- CaAg$_3$Zn$_2$ (Cmmm): PBEsol heat of formation -0.23 eV/atom
- ScZrTaO$_6$ (P4$_2$nm), +2.4% (001) biaxial strain: r2SCAN+rVV10 strain energy 15.49 meV atom⁻¹, average in-plane stress (tensile positive) 8.274 GPa
- LiCd$_2$GaS$_4$ (I$\bar{4}$2m): PBEsol elastic modulus C$_{13}$ 45.77 GPa, elastic modulus C$_{33}$ 66.08 GPa, elastic modulus C$_{44}$ 29.24 GPa, VRH Poisson's ratio 0.336, polycrystalline P-wave velocity 4.391 km/s, speed of sound (shear waves, polycrystal) 2.185 km/s
- GaAl$_6$N$_4$As$_3$ (R3m): SevenNet-0 (machine-learned potential) (remark: doubtful: it relaxed to a cell whose proportions differ from the given one's by over 8%) volume 14.6 A^3/atom
- RhPt (R$\bar{3}$m): PET-OMat-S (machine-learned potential) volume 14.8 A^3/atom
- ordered Cd$_{0.25}$Zn$_{0.75}$O (P$\bar{4}$m2): r2SCANh theoretical band gap E$_g$ 1.49 eV [lab value: Cd0.25Zn0.75O (alloy, P63mc): band gap 2.46 eV (film, near-band-edge luminescence)]
- Cu$_3$SbS$_4$ (P$\bar{4}$3m): LDA volume 18.4 A^3/atom [lab value: Cu3SbS4 (I-42m): volume 19.49 Å³/atom (diffraction)]
- Pd$_9$CdIn$_2$ (P$\bar{3}$m1): PBEsol lowest ω$_{opt}$(Γ) (< 0 if imaginary) 73.29 1/cm
- scandium mononitride (R3m): r2SCAN theoretical density 3.404 g/cm^3, mean NN distance 2.098 Å, length of lattice vector a 3.480 Å, c-axis lattice parameter 41.13 Å, mean Sc-site bond distance (CN = 4) 2.107 Å [lab value: ScN (phase not stated): density 4.21 g/cm³ (theoretical density, cubic)]
- CsPSSe$_2$ (Immm), ε_[100] = +1.6%, uniaxial: HSE06 (remark: without LO-TO splitting) ω$_{max}$(Γ) 530 1/cm
- FeNi$_5$ (Cmmm): r2SCAN+rVV10 total magnetic moment per atom 1.10 Bohr magnetons per atom
- AgHg$_2$Cu$_3$ (P$\bar{3}$m1): PBEsol B$_0$ 127 GPa